First-principles data

[GGA-PBE] FeBr2, sheet: average nearest-neighbor distance = 2.623 angstrom, thickness t measured between outermost atomic centres = 2.992 angstrom, unit-cell edge length a = 3.732 angstrom, mean distance between the iron site and the 4 closest atoms = 2.623 angstrom
[GGA-PBE] OsZnSr₂O₆ [P4/mmm, #123]: N(E) within ~0.2 eV of EF = 0.605 states/eV per atom
[optB88-vdW] Li₃As [Fm3̄m, #225]: volume per atom = 14.3 Å³ per atom; vs measured: Li3As (P63/mmc): volume = 16.27 Å³/atom (diffraction)
[r²SCAN] Ni₂PtCo [R3̄m, #166]: N(E) within ~0.2 eV of EF = 1.051 states/eV per atom, average band velocity magnitude at EF = 3.518 10⁵ m/s, spin polarization P close to the Fermi level = -72.02 %, largest single-site spin moment (m_max) = 1.975 μ_B
[revTPSS] γ-Ge₃N₄ [Fd3̄m, #227], +2% uniaxial strain along [110]: calculated E_gap = 1.62 eV
[GGA-PBE] TiSi2-type TiGe₂: N(E) within ~0.2 eV of EF = 0.357 states/eV per atom
[GGA-PBEsol] ordered HfTa₁.₅Nb₀.₅N₃ [P6̄m2, #187]: unit-cell edge length a = 2.992 angstrom, unit cell dimension c = 16.60 angstrom, theoretical density = 13.89 g/cm³, average nearest-neighbor distance = 2.197 angstrom
[GGA-PBEsol] PtAg3 [Pm-3m]: Poisson's ratio from the Hill-averaged bulk and shear moduli = 0.370, polycrystalline longitudinal sound velocity = 3.970 km/s, transverse acoustic velocity vT in polycrystalline form = 1.801 km/s, Debye temperature from elastic constants = 239.3 K
[HSE06] rhombohedral FeBiO₃: calculated smallest valence-to-conduction band gap at the same k-point = 3.333 eV, largest single-site spin moment (m_max) = 3.938 μ_B; vs measured: ordered moment = 3.8 μB (for Fe, approximate)
[LDA] NbLiS₂ [P3̄m1, #164] (remark: doubtful: it includes the strain energy of another functional's geometry): heat of formation = -1.22 eV per atom
[RPBE] Ti₂Sr₂Sb₂OF₂ [I4/mmm, #139], +1.5% biaxial strain in the (001) plane, other dimensions held: N(E) within ~0.2 eV of EF = 0.431 states/eV per atom, ΔE vs. the undeformed cell = 5.104 meV atom⁻¹, avg. in-plane stress (+ = tension) = 2.490 GPa
[GGA-PBE] BiFeSrBaSe₆ [F4̄3m, #216], at 1.5 GPa: volume per atom = 27.7 Å³ per atom
[PBEsol+D3(BJ)] ordered In₀.₂₅Ga₀.₃₇₅Al₀.₃₇₅N [Pm, #6]: electron effective mass = 0.19 m_e
[PBE0] In4Te2SeS [P3m1]: calculated E_gap = 1.47 eV
[GW (G0W0@PBE)] Ga₃PAsSb [Imm2, #44]: calculated E_gap = 1.01 eV
[GGA-PBEsol] Ga₅Mo₂ [P4/mbm, #127], +3.6% shear strain between [100] and [001]: N(E) within ~0.4 eV of EF = 0.469 states/eV per atom, ΔE vs. the undeformed cell = 2.682 meV atom⁻¹, stress in shear = 1.649 GPa
[PBE+D3] rhombohedral Sb, -2.4% biaxial strain in the (0001) plane: volume per atom = 30.7 Å³ per atom; vs measured: unstrained Sb (R-3m): volume = 29.96 Å³/atom (4 K, diffraction)
[LDA] HfBi₂PbO₆ [R3, #146]: heat of formation = -2.15 eV per atom
[LDA] rock salt SrS: Hill-averaged shear modulus GH = 37.99 GPa, VRH Young's modulus = 94.04 GPa, C11 = 139.8 GPa, C12 = 19.77 GPa, C44 = 27.73 GPa
[r2SCAN+D3(BJ)] MgBe [P6̄m2, #187], at 8 GPa: volume per atom = 13.4 Å³ per atom
[SevenNet-l3i5 (machine-learned potential)] cubic AlLaO₃ [Pm3̄m, #221], -4.5% uniaxial strain along [111], other dimensions held: min. optical phonon freq. at Γ (imag. as negative) = 134.6 1/cm
[GLLB-SC] monoclinic ZrO2 [P21/c], -4.5% biaxial strain in the (001) plane: hole effective mass (harmonic mean over directions) = 1.148 m_e
[GGA-PBEsol] RuGe2 [Fm-3m]: heat of formation = -0.04 eV per atom
[GGA-PBE] Mo₃TiCN₃ [P3m1, #156]: N(E) within ~0.2 eV of EF = 0.585 states/eV per atom
[MEAM (force field)] Co₇Mn [P4/mmm, #123], +2% biaxial strain in the (110) plane, other dimensions held: ΔE vs. the undeformed cell = 11.77 meV atom⁻¹, avg. in-plane stress (+ = tension) = 8.063 GPa
[rev-vdW-DF2] GeSb2Se4, sheet (remark: doubtful: the gap is so narrow that the bands may be crossed or inverted): calculated E_gap = 0.07 eV
[GGA-PBE] TiSnPb₂O₆ [P4/mmm, #123]: hole effective mass (harmonic mean over directions) = 0.469 m_e
[SevenNet-0 (machine-learned potential)] B19 IrMo [Pmma, #51], -2% uniaxial strain along [010]: ΔE vs. the undeformed cell = 4.244 meV atom⁻¹, σ (uniaxial, tension positive) = -4.875 GPa
[GGA-PBEsol] ordered Ta₀.₅Nb₀.₅Ru [P4/mmm, #123]: C13 = 214.1 GPa, C33 = 357.4 GPa, C44 = 61.84 GPa
[LDA] NiMgS₂ [Fd3̄m, #227]: N(E) within ~0.4 eV of EF = 0.719 states/eV per atom, spin polarization P close to the Fermi level = 2.02 %, largest single-site spin moment (m_max) = 0.499 μ_B
[PET-MAD-S 1.6 (machine-learned potential)] Pd2Cd [P63/mmc]: heat of formation = -0.23 eV per atom
[GGA-PBE] Ga₂ScYN₄ [Cm, #8], at 9 GPa: hole effective mass (harmonic mean over directions) = 0.592 m_e